Relaxed structures from a DFT study of Fe on C's site in Si2CN4 (Aea2)

They can include metastable forms and reference structures, such as a clean host or a free molecule. Learned potentials proposed many of the starting structures, and made any amorphous part.

A periodic cell (C11FeN48Si24, charge -2, net moment 4 μB), relaxed in HSE06 with forces of up to 0.11 eV/Å left:
84
Lattice="10.9346 0 0 5.4673 -6.963 -7.2743 5.4673 6.963 -7.2743" pbc="T T T"
C 16.412 -0.003 -14.356
Fe 10.196 0.033 -13.546
C 19.425 -0.031 -12.201
N 13.902 -1.135 -11.851
C 13.683 0.043 -11.922
N 13.482 1.224 -11.924
N 19.227 -1.243 -11.833
N 18.915 1.08 -11.842
Si 7.671 -4.134 -9.688
Si 13.174 -4.139 -9.711
Si 10.43 -2.837 -9.739
Si 15.886 -2.81 -9.709
Si 11.454 2.844 -9.74
Si 16.945 2.803 -9.711
Si 8.716 4.139 -9.719
Si 14.222 4.121 -9.694
C 10.944 0.001 -9.563
N 11.098 1.192 -9.553
N 10.802 -1.19 -9.529
N 16.17 -1.17 -9.48
C 16.407 0.001 -9.486
N 16.617 1.176 -9.426
N 11.663 -3.77 -8.956
N 8.937 -3.2 -8.955
N 7.511 3.185 -8.95
N 12.954 3.193 -8.961
N 10.228 3.771 -8.952
N 17.124 -3.7 -8.938
N 14.384 -3.187 -8.948
N 15.704 3.708 -8.949
Si 11.52 -4.151 -7.283
Si 8.793 -2.803 -7.29
Si 14.196 -2.786 -7.276
Si 7.688 2.795 -7.284
Si 13.102 2.798 -7.289
Si 10.381 4.146 -7.281
Si 5.951 -3.994 -7.225
Si 15.909 4.044 -7.232
N 11.114 -5.781 -7.072
N 8.523 -1.153 -7.074
N 13.521 -1.241 -7.121
C 8.397 0.035 -7.116
C 13.456 -0.046 -7.133
N 13.345 1.142 -7.107
N 8.309 1.229 -7.108
N 10.769 5.776 -7.059
N 5.473 5.514 -6.799
N 5.353 -5.393 -6.719
N 15.753 -2.787 -6.556
N 13.04 -3.842 -6.537
N 7.529 -3.65 -6.53
N 10.295 -3.199 -6.529
N 6.149 2.895 -6.548
N 11.597 3.186 -6.529
N 14.358 3.628 -6.522
N 8.862 3.827 -6.529
Si 13.185 -4.271 -4.859
Si 7.656 -4.096 -4.888
Si 14.21 4.137 -4.879
Si 8.742 4.188 -4.855
Si 10.439 -2.847 -4.848
Si 4.907 -2.744 -4.846
Si 6.033 2.774 -4.848
Si 11.477 2.816 -4.849
N 10.791 -1.203 -4.601
C 10.941 -0.013 -4.627
N 11.085 1.178 -4.611
C 5.475 0.008 -4.408
N 5.775 1.165 -4.391
N 5.181 -1.15 -4.339
N 11.656 -3.812 -4.114
N 6.167 -3.69 -4.115
N 3.423 -3.224 -4.108
N 8.913 -3.188 -4.104
N 12.992 3.138 -4.101
N 7.532 3.224 -4.104
N 4.789 3.711 -4.114
N 10.251 3.779 -4.109
N 2.877 -1.191 -2.2
N 8.391 -1.194 -2.189
C 2.701 -0.004 -2.188
C 8.239 -0.005 -2.226
N 8.077 1.184 -2.22
N 2.542 1.184 -2.147

A periodic cell (C11FeN48Si24, charge -3, net moment 3 μB), relaxed in HSE06 with forces of up to 0.23 eV/Å left:
84
Lattice="10.9346 0 0 5.4673 -6.963 -7.2743 5.4673 6.963 -7.2743" pbc="T T T"
C 16.369 0.035 -14.314
Fe 11.596 -0.358 -13.34
N 13.345 -1.162 -12.174
C 13.138 0.116 -12.24
N 13.729 1.172 -11.801
N 18.859 1.21 -11.76
C 19.067 0.019 -11.749
N 19.224 -1.161 -11.65
N 15.686 -2.986 -11.39
Si 7.693 -4.038 -9.79
Si 13.178 -4.157 -9.688
Si 10.434 -2.862 -9.706
Si 15.897 -2.762 -9.683
Si 11.45 2.792 -9.729
Si 16.935 2.904 -9.673
Si 8.755 4.208 -9.716
Si 14.177 4.117 -9.643
N 10.838 -1.213 -9.493
C 10.901 -0.016 -9.532
N 10.947 1.185 -9.514
N 16.151 -1.1 -9.371
C 16.38 0.075 -9.435
N 16.612 1.254 -9.43
N 17.138 -3.718 -8.97
N 7.525 3.261 -8.951
N 10.262 3.806 -8.964
N 11.671 -3.78 -8.912
N 8.934 -3.173 -8.925
N 14.39 -3.199 -8.937
N 12.962 3.084 -8.948
N 15.71 3.829 -8.888
Si 6.073 -4.327 -7.287
Si 8.752 -2.808 -7.26
Si 13.015 2.615 -7.277
Si 7.713 2.832 -7.291
Si 10.391 4.168 -7.283
Si 11.48 -4.119 -7.239
Si 14.267 -2.904 -7.248
N 12.953 0.91 -7.206
N 8.251 1.229 -7.168
N 5.843 -5.914 -7.107
C 13.444 -0.177 -7.092
C 8.327 0.035 -7.123
Si 15.768 3.96 -7.14
N 11.033 -5.736 -7.001
N 8.423 -1.155 -7.04
N 10.775 5.807 -7.042
N 13.906 -1.273 -6.939
N 13.004 -3.823 -6.496
N 7.555 -3.726 -6.497
N 15.768 -3.257 -6.538
N 10.29 -3.108 -6.497
N 6.197 3.006 -6.534
N 11.573 3.199 -6.528
N 14.34 3.229 -6.487
N 8.887 3.828 -6.532
N 4.671 5.29 -6.162
Si 14.47 4.348 -5.087
Si 4.984 -2.881 -4.888
Si 8.645 4.299 -4.87
Si 7.74 -4.212 -4.849
Si 13.136 -4.133 -4.807
Si 10.393 -2.713 -4.815
Si 6.057 2.761 -4.827
Si 11.486 2.986 -4.816
N 5.333 -1.238 -4.642
N 10.714 -1.054 -4.599
C 5.572 -0.066 -4.61
C 10.887 0.142 -4.582
N 5.825 1.103 -4.523
N 11.051 1.329 -4.528
N 6.2 -3.8 -4.103
N 11.639 -3.651 -4.066
N 3.459 -3.181 -4.103
N 8.902 -3.138 -4.058
N 7.567 3.17 -4.083
N 13.003 3.345 -4.148
N 4.802 3.635 -4.044
N 2.641 1.259 -2.36
C 2.782 0.077 -2.298
N 2.951 -1.118 -2.217
N 8.247 -1.228 -2.1
C 8.167 -0.031 -2.139
N 8.048 1.163 -2.149

A periodic cell (C11FeN48Si24, net moment 6 μB), relaxed in HSE06 with forces of up to 0.15 eV/Å left:
84
Lattice="10.9346 0 0 5.4673 -6.963 -7.2743 5.4673 6.963 -7.2743" pbc="T T T"
C 16.377 0.012 -14.329
Fe 10.49 -0.17 -13.185
N 19.742 -1.037 -12.128
C 13.674 0.018 -11.883
C 19.182 0.046 -11.948
N 13.437 1.195 -11.859
N 13.885 -1.162 -11.847
N 18.767 1.148 -11.8
Si 13.16 -4.151 -9.703
Si 7.682 -4.112 -9.719
Si 10.427 -2.833 -9.712
Si 15.882 -2.834 -9.705
Si 11.443 2.842 -9.716
Si 16.925 2.805 -9.715
Si 14.197 4.141 -9.697
Si 8.698 4.153 -9.703
N 10.769 -1.182 -9.521
N 16.277 -1.211 -9.465
C 10.925 0.008 -9.517
C 16.43 -0.023 -9.512
N 11.07 1.199 -9.503
N 16.599 1.161 -9.521
N 17.106 -3.788 -8.954
N 8.913 -3.177 -8.957
N 7.495 3.178 -8.951
N 12.952 3.192 -8.965
N 15.684 3.701 -8.962
N 10.219 3.795 -8.956
N 11.647 -3.773 -8.945
N 14.371 -3.182 -8.948
Si 5.959 -4.115 -7.263
Si 11.462 -4.14 -7.275
Si 8.733 -2.822 -7.283
Si 14.182 -2.802 -7.281
Si 7.694 2.774 -7.285
Si 13.128 2.818 -7.297
Si 15.948 4.034 -7.291
Si 10.384 4.157 -7.283
N 13.669 -1.207 -7.058
C 8.291 -0.007 -7.087
C 13.585 -0.01 -7.084
N 8.26 1.19 -7.107
N 13.481 1.183 -7.064
N 11.066 -5.763 -7.025
N 8.339 -1.203 -7.022
N 5.633 5.55 -6.974
N 10.76 5.786 -7.026
N 5.34 -5.629 -6.887
N 14.384 3.729 -6.552
N 7.512 -3.78 -6.542
N 12.989 -3.816 -6.525
N 10.253 -3.156 -6.53
N 15.716 -3.039 -6.536
N 6.15 2.925 -6.54
N 11.621 3.203 -6.539
N 8.871 3.8 -6.529
Si 7.65 -4.125 -4.866
Si 10.376 -2.769 -4.856
Si 11.492 2.863 -4.86
Si 14.275 4.148 -4.905
Si 8.734 4.161 -4.854
Si 13.083 -4.12 -4.847
Si 4.903 -2.795 -4.847
Si 6.036 2.748 -4.843
N 10.715 -1.129 -4.615
C 10.978 0.042 -4.622
N 11.251 1.211 -4.587
N 5.155 -1.171 -4.486
C 5.454 -0.013 -4.483
N 5.746 1.145 -4.407
N 6.138 -3.75 -4.114
N 11.596 -3.732 -4.104
N 3.407 -3.239 -4.097
N 8.87 -3.162 -4.109
N 7.527 3.196 -4.099
N 12.981 3.35 -4.102
N 4.809 3.739 -4.112
N 10.243 3.775 -4.109
C 2.723 0.017 -2.283
N 2.613 1.212 -2.309
N 2.85 -1.175 -2.235
C 8.234 -0.001 -2.182
N 8.052 1.184 -2.185
N 8.406 -1.187 -2.133

A periodic cell (C11FeN48Si24, net moment 4 μB), relaxed in HSE06 with forces of up to 0.12 eV/Å left:
84
Lattice="10.9346 0 0 5.4673 -6.963 -7.2743 5.4673 6.963 -7.2743" pbc="T T T"
C 16.38 0.012 -14.329
Fe 10.344 -0.142 -13.447
N 19.742 -1.032 -12.189
C 19.177 0.044 -11.969
C 13.678 0.013 -11.879
N 13.45 1.191 -11.858
N 13.895 -1.165 -11.841
N 18.747 1.136 -11.809
Si 13.162 -4.152 -9.701
Si 7.687 -4.115 -9.717
Si 10.43 -2.829 -9.71
Si 15.886 -2.839 -9.697
Si 11.445 2.84 -9.715
Si 16.927 2.803 -9.713
Si 8.704 4.148 -9.703
Si 14.202 4.132 -9.694
N 10.771 -1.181 -9.516
N 16.277 -1.215 -9.455
C 10.924 0.009 -9.518
C 16.436 -0.028 -9.506
N 11.067 1.2 -9.498
N 16.609 1.156 -9.518
N 8.918 -3.179 -8.952
N 12.955 3.188 -8.963
N 15.688 3.693 -8.953
N 10.223 3.795 -8.954
N 11.65 -3.774 -8.944
N 17.108 -3.803 -8.947
N 14.372 -3.186 -8.946
N 7.5 3.173 -8.95
Si 5.963 -4.108 -7.253
Si 11.465 -4.14 -7.274
Si 8.734 -2.827 -7.278
Si 14.189 -2.803 -7.28
Si 7.7 2.774 -7.281
Si 13.13 2.812 -7.296
Si 15.948 4.043 -7.278
Si 10.391 4.155 -7.282
N 13.675 -1.211 -7.052
C 8.286 -0.013 -7.079
C 13.581 -0.016 -7.079
N 8.252 1.184 -7.101
N 13.467 1.175 -7.059
N 11.069 -5.763 -7.025
N 8.335 -1.209 -7.014
N 5.653 5.553 -7.003
N 10.764 5.786 -7.026
N 5.221 -5.529 -6.728
N 14.384 3.722 -6.55
N 7.519 -3.8 -6.541
N 12.996 -3.821 -6.526
N 10.256 -3.158 -6.527
N 15.729 -3.018 -6.537
N 6.157 2.941 -6.538
N 11.627 3.205 -6.535
N 8.878 3.799 -6.527
Si 7.653 -4.135 -4.86
Si 10.381 -2.769 -4.852
Si 11.496 2.864 -4.858
Si 8.738 4.159 -4.851
Si 14.278 4.151 -4.906
Si 13.09 -4.124 -4.848
Si 4.911 -2.795 -4.842
Si 6.037 2.754 -4.84
N 10.717 -1.127 -4.616
C 10.981 0.043 -4.62
N 11.254 1.212 -4.581
N 5.162 -1.17 -4.483
C 5.451 -0.01 -4.483
N 5.736 1.151 -4.411
N 6.15 -3.738 -4.106
N 11.604 -3.729 -4.102
N 3.416 -3.25 -4.095
N 8.874 -3.163 -4.108
N 7.529 3.193 -4.097
N 12.983 3.354 -4.097
N 4.81 3.743 -4.109
N 10.248 3.772 -4.101
C 2.728 0.013 -2.285
N 2.609 1.208 -2.307
N 2.863 -1.178 -2.24
C 8.237 -0.006 -2.186
N 8.058 1.179 -2.184
N 8.411 -1.192 -2.131

A periodic cell (C11FeN48Si24, charge -2, net moment 4 μB), relaxed in DD-RSH-CAM with forces of up to 0.20 eV/Å left:
84
Lattice="10.9346 0 0 5.4673 -6.963 -7.2743 5.4673 6.963 -7.2743" pbc="T T T"
C 16.387 0.011 -14.368
Fe 10.244 -0.074 -13.451
C 19.416 0.132 -12.244
N 19.688 -1.098 -12.105
N 13.913 -1.132 -11.859
C 13.692 0.043 -11.903
N 13.493 1.216 -11.878
N 18.717 1.071 -11.8
Si 13.165 -4.153 -9.691
Si 7.667 -4.126 -9.68
Si 15.894 -2.852 -9.67
Si 10.426 -2.838 -9.718
Si 11.437 2.846 -9.714
Si 16.92 2.78 -9.708
Si 8.689 4.136 -9.702
Si 14.2 4.11 -9.692
C 10.93 0.003 -9.565
N 11.094 1.185 -9.557
N 10.77 -1.181 -9.545
N 16.252 -1.216 -9.488
C 16.445 -0.041 -9.509
N 16.634 1.131 -9.478
N 11.662 -3.755 -8.933
N 17.108 -3.782 -8.902
N 8.93 -3.201 -8.938
N 14.379 -3.207 -8.928
N 7.478 3.19 -8.935
N 12.925 3.216 -8.938
N 15.646 3.612 -8.949
N 10.196 3.756 -8.93
Si 11.492 -4.14 -7.266
Si 8.777 -2.794 -7.274
Si 14.185 -2.796 -7.264
Si 7.678 2.806 -7.269
Si 13.098 2.806 -7.277
Si 15.913 4.041 -7.268
Si 10.373 4.156 -7.269
Si 5.956 -4.094 -7.167
N 11.088 -5.774 -7.088
N 13.589 -1.219 -7.13
N 8.516 -1.138 -7.104
C 8.375 0.042 -7.132
C 13.478 -0.035 -7.141
N 13.328 1.143 -7.121
N 8.267 1.225 -7.122
N 5.5 5.537 -7.083
N 10.75 5.794 -7.07
N 5.533 -5.472 -6.491
N 13.004 -3.817 -6.511
N 7.525 -3.636 -6.508
N 10.278 -3.182 -6.508
N 15.721 -2.891 -6.54
N 6.153 2.924 -6.521
N 11.602 3.217 -6.504
N 14.365 3.62 -6.506
N 8.871 3.808 -6.502
Si 7.634 -4.111 -4.878
Si 14.258 4.17 -4.889
Si 13.129 -4.241 -4.839
Si 4.892 -2.779 -4.839
Si 10.406 -2.813 -4.831
Si 6.031 2.754 -4.834
Si 11.485 2.851 -4.829
Si 8.732 4.183 -4.833
N 10.728 -1.152 -4.628
C 10.966 0.017 -4.636
N 11.207 1.187 -4.613
C 5.455 -0.009 -4.463
N 5.108 -1.145 -4.429
N 5.802 1.13 -4.425
N 11.63 -3.76 -4.091
N 6.169 -3.664 -4.073
N 3.415 -3.264 -4.082
N 8.892 -3.19 -4.097
N 7.52 3.222 -4.079
N 12.971 3.3 -4.068
N 4.783 3.684 -4.087
N 10.229 3.752 -4.075
C 2.719 0.002 -2.264
N 2.582 1.188 -2.278
N 2.885 -1.178 -2.244
N 8.398 -1.193 -2.209
C 8.232 -0.015 -2.228
N 8.054 1.168 -2.211

A periodic cell (C11FeN48Si24, charge -3, net moment 3 μB), relaxed in DD-RSH-CAM with forces of up to 0.30 eV/Å left:
84
Lattice="10.9346 0 0 5.4673 -6.963 -7.2743 5.4673 6.963 -7.2743" pbc="T T T"
C 16.389 0.018 -14.339
Fe 11.327 -0.255 -13.4
C 13.248 0.033 -12.155
N 13.663 -1.147 -11.966
C 19.054 0.002 -11.775
N 13.64 1.204 -11.834
N 18.867 1.19 -11.779
N 19.197 -1.172 -11.692
Si 7.704 -4.033 -9.77
Si 13.19 -4.163 -9.681
Si 10.45 -2.852 -9.697
Si 15.902 -2.765 -9.695
Si 11.441 2.815 -9.731
Si 16.937 2.879 -9.662
Si 8.736 4.21 -9.701
C 10.908 -0.002 -9.561
N 10.988 1.189 -9.568
Si 14.187 4.114 -9.644
N 10.809 -1.189 -9.515
N 16.088 -1.086 -9.454
C 16.361 0.069 -9.473
N 16.635 1.232 -9.432
N 17.183 -3.61 -8.957
N 11.696 -3.754 -8.899
N 8.967 -3.2 -8.914
N 14.417 -3.234 -8.925
N 12.942 3.131 -8.94
N 7.512 3.264 -8.927
N 10.236 3.79 -8.943
N 15.698 3.775 -8.869
Si 6.057 -4.2 -7.286
Si 14.252 -2.889 -7.25
Si 8.782 -2.804 -7.258
N 12.94 0.922 -7.267
Si 13.005 2.616 -7.288
Si 7.711 2.824 -7.275
Si 10.387 4.16 -7.267
N 5.751 -5.752 -7.164
Si 11.5 -4.134 -7.237
C 13.393 -0.172 -7.159
N 8.227 1.221 -7.16
N 8.528 -1.136 -7.09
C 8.366 0.039 -7.141
Si 15.75 3.899 -7.128
N 10.742 5.805 -7.058
N 11.107 -5.768 -7.047
N 13.804 -1.278 -7.021
N 13.011 -3.821 -6.482
N 7.55 -3.648 -6.479
N 10.294 -3.162 -6.479
N 15.757 -3.132 -6.524
N 6.205 3.016 -6.51
N 11.581 3.203 -6.517
N 14.331 3.18 -6.472
N 8.889 3.808 -6.514
N 15.556 5.231 -6.17
Si 14.451 4.307 -5.073
Si 7.703 -4.175 -4.853
Si 4.957 -2.829 -4.865
Si 13.143 -4.149 -4.801
Si 10.403 -2.755 -4.805
Si 6.065 2.769 -4.808
Si 11.515 2.931 -4.813
Si 8.699 4.253 -4.843
N 5.256 -1.192 -4.556
N 10.733 -1.098 -4.614
C 5.53 -0.035 -4.569
C 10.929 0.087 -4.613
N 11.119 1.261 -4.582
N 5.813 1.117 -4.525
N 6.186 -3.739 -4.093
N 11.648 -3.681 -4.051
N 3.449 -3.195 -4.081
N 7.571 3.17 -4.07
N 13.023 3.316 -4.139
N 10.243 3.87 -4.099
N 8.91 -3.163 -4.049
N 4.813 3.642 -4.031
C 2.756 0.076 -2.281
N 2.602 1.249 -2.327
N 2.931 -1.114 -2.219
C 8.187 -0.03 -2.16
N 8.011 1.148 -2.171
N 8.326 -1.214 -2.128

A periodic cell (C11FeN48Si24, charge +1, net moment 5 μB), relaxed in DD-RSH-CAM with forces of up to 0.15 eV/Å left:
84
Lattice="10.9346 0 0 5.4673 -6.963 -7.2743 5.4673 6.963 -7.2743" pbc="T T T"
C 16.385 0.01 -14.341
Fe 10.458 -0.158 -13.284
N 19.802 -0.993 -12.233
C 19.21 0.077 -11.997
N 13.842 -1.171 -11.883
C 13.649 0.006 -11.914
N 13.404 1.175 -11.913
N 18.816 1.167 -11.849
Si 13.159 -4.161 -9.682
Si 7.682 -4.108 -9.702
Si 10.428 -2.824 -9.695
Si 15.871 -2.831 -9.695
Si 11.433 2.84 -9.704
Si 16.937 2.786 -9.718
Si 14.189 4.129 -9.69
Si 8.7 4.168 -9.681
N 10.751 -1.171 -9.535
N 16.221 -1.2 -9.474
C 10.924 0.01 -9.524
C 16.436 -0.03 -9.524
N 16.669 1.136 -9.546
N 11.082 1.19 -9.522
N 15.664 3.629 -8.956
N 11.652 -3.759 -8.931
N 17.111 -3.757 -8.929
N 8.923 -3.195 -8.939
N 14.378 -3.211 -8.925
N 7.482 3.203 -8.934
N 12.934 3.212 -8.95
N 10.208 3.779 -8.937
Si 11.462 -4.146 -7.265
Si 8.749 -2.817 -7.272
Si 14.177 -2.791 -7.276
Si 7.707 2.775 -7.277
Si 13.101 2.807 -7.292
Si 15.912 3.922 -7.297
Si 10.382 4.162 -7.27
Si 5.982 -4.045 -7.247
N 13.74 -1.185 -7.066
C 8.283 -0.011 -7.101
C 13.586 -0.006 -7.1
N 8.191 1.175 -7.12
N 13.417 1.171 -7.095
N 5.669 5.459 -7.09
N 11.117 -5.778 -7.036
N 8.387 -1.195 -7.047
N 10.731 5.797 -7.042
N 5.32 -5.549 -6.775
N 7.51 -3.754 -6.522
N 12.981 -3.782 -6.511
N 10.25 -3.181 -6.509
N 15.693 -3.079 -6.506
N 6.174 2.971 -6.501
N 11.625 3.229 -6.516
N 14.378 3.684 -6.527
N 8.883 3.775 -6.506
Si 7.651 -4.128 -4.852
Si 14.271 4.137 -4.891
Si 13.091 -4.074 -4.842
Si 4.912 -2.79 -4.822
Si 10.38 -2.766 -4.848
Si 6.036 2.746 -4.809
Si 11.481 2.861 -4.848
Si 8.732 4.148 -4.838
N 10.717 -1.123 -4.635
C 10.973 0.043 -4.638
N 11.237 1.207 -4.603
N 5.192 -1.169 -4.518
C 5.447 -0.009 -4.506
N 5.697 1.152 -4.432
N 6.144 -3.748 -4.097
N 11.609 -3.719 -4.092
N 3.418 -3.231 -4.072
N 8.879 -3.179 -4.095
N 7.52 3.196 -4.072
N 12.975 3.359 -4.085
N 4.812 3.762 -4.105
N 10.236 3.766 -4.088
C 2.717 0.026 -2.276
N 2.548 1.208 -2.284
N 2.89 -1.152 -2.242
C 8.251 -0.011 -2.187
N 8.036 1.16 -2.193
N 8.475 -1.184 -2.121

A periodic cell (C11FeN48Si24, charge +1, net moment 3 μB), relaxed in DD-RSH-CAM with forces of up to 0.22 eV/Å left:
84
Lattice="10.9346 0 0 5.4673 -6.963 -7.2743 5.4673 6.963 -7.2743" pbc="T T T"
C 16.383 0.014 -14.338
Fe 10.443 -0.205 -13.379
N 19.803 -0.993 -12.253
C 19.215 0.078 -12.013
N 13.849 -1.168 -11.88
C 13.657 0.009 -11.911
N 13.419 1.179 -11.909
N 18.814 1.165 -11.864
Si 13.157 -4.165 -9.682
Si 7.683 -4.107 -9.699
Si 10.429 -2.821 -9.695
Si 15.871 -2.828 -9.69
Si 11.431 2.841 -9.703
Si 16.938 2.789 -9.717
Si 14.186 4.126 -9.687
Si 8.7 4.167 -9.682
N 10.751 -1.169 -9.529
N 16.216 -1.195 -9.471
C 10.921 0.012 -9.521
C 16.438 -0.027 -9.525
N 16.677 1.138 -9.548
N 11.079 1.193 -9.516
N 15.66 3.624 -8.953
N 11.651 -3.761 -8.934
N 17.111 -3.755 -8.926
N 8.925 -3.193 -8.939
N 14.376 -3.213 -8.927
N 7.483 3.206 -8.932
N 12.929 3.213 -8.944
N 10.208 3.783 -8.934
Si 11.462 -4.143 -7.27
Si 8.751 -2.814 -7.272
Si 14.177 -2.795 -7.277
Si 7.708 2.779 -7.277
Si 13.098 2.806 -7.288
Si 15.902 3.907 -7.298
Si 10.383 4.165 -7.269
Si 5.985 -4.046 -7.245
N 13.745 -1.187 -7.07
C 8.28 -0.009 -7.099
C 13.585 -0.008 -7.101
N 8.182 1.176 -7.116
N 13.413 1.169 -7.092
N 5.674 5.44 -7.076
N 11.117 -5.775 -7.033
N 8.389 -1.192 -7.046
N 10.727 5.802 -7.04
N 5.348 -5.555 -6.751
N 12.978 -3.783 -6.511
N 7.512 -3.747 -6.521
N 10.25 -3.185 -6.509
N 15.693 -3.083 -6.507
N 6.176 2.984 -6.498
N 11.623 3.232 -6.512
N 14.374 3.688 -6.524
N 8.881 3.782 -6.507
Si 7.652 -4.128 -4.85
Si 14.267 4.14 -4.886
Si 13.091 -4.074 -4.841
Si 4.911 -2.793 -4.823
Si 10.377 -2.767 -4.846
Si 6.033 2.75 -4.806
Si 11.478 2.861 -4.845
Si 8.731 4.151 -4.838
N 10.716 -1.125 -4.633
C 10.974 0.041 -4.636
N 11.238 1.205 -4.6
N 5.202 -1.171 -4.524
C 5.45 -0.01 -4.511
N 5.692 1.153 -4.438
N 6.146 -3.743 -4.094
N 11.608 -3.72 -4.091
N 3.417 -3.228 -4.073
N 8.876 -3.177 -4.091
N 7.522 3.194 -4.073
N 12.968 3.366 -4.079
N 4.807 3.762 -4.103
N 10.234 3.768 -4.084
C 2.717 0.026 -2.279
N 2.546 1.208 -2.287
N 2.891 -1.152 -2.244
C 8.252 -0.014 -2.181
N 8.033 1.156 -2.189
N 8.484 -1.186 -2.109
